Formula, Space group, Case, experiment, Theory, Result
Nb6FeRh, Pm-3, -, -, DFT (r2SCAN), B_0 193 GPa
(001)-oriented ScVGe surface, I4/mmm, -, -, r²SCAN+rVV10, surface formation energy 1.16 J/m²
Y2Cu16Al, R3m, -, -, DFT (r2SCAN), average volume per atom 13.6 Å^3/atom
GaAlSb2, I-42d, -, -, r²SCAN+rVV10, ΔH_f -0.22 eV per atom
(411)-oriented Ta8Mn surface, I4/mmm, -, -, DFT (r2SCAN), surface formation energy 2.74 J/m²
yttrium orthoaluminate perovskite, -, -, -, "PBEsol ΔSCF, scaled to measurement", "lowest Ce³⁺ 4f–5d absorption energy 4.13 eV; E_em(Ce³⁺, 5d → 4f) 3.63 eV"
spinel zinc ferrite, -, -, "formation enthalpy = -1171 kJ/mol, or -1.734 eV/atom (cubic)", hybrid DFT (HSE06), ΔH_f -1.70 eV per atom
(010)-oriented LaSm3Fe4O12 surface, Pm, -, -, r²SCAN+U, surface formation energy 1.40 J/m²
YSbSe3, P21/m, -, -, DFT (r2SCAN), ΔH_f -1.21 eV per atom
(110)-oriented ThAg2Cd surface, Fm-3m, -, -, the study of adsorption in HSE06 (starting from r²SCAN's structures), E_ads of CO (HSE06) -1.99 eV
NaLiGe4O9, Pca21, neutral vacant oxygen site (VO), -, hybrid DFT (HSE06), change in total supercell magnetisation on introducing a vacancy 0.00 Bohr magnetons
SrRuF6, P-1, -, -, DFT (r2SCAN), shear modulus G 26 GPa; Young's modulus E 66 GPa
Ag2BeGeSe4, I-4, -, -, DFT (r2SCAN), average volume per atom 23.0 Å^3/atom
HgZn3Te4, P-43m, -, -, r²SCAN+rVV10, B_0 50 GPa
(102)-oriented ordered BeTe0.5Se0.5 surface, I-42d, -, -, DFT (r2SCAN), surface formation energy 0.47 J/m²
TaNbSe, P4/nmm, -, -, DFT (r2SCAN), ΔH_f -0.61 eV per atom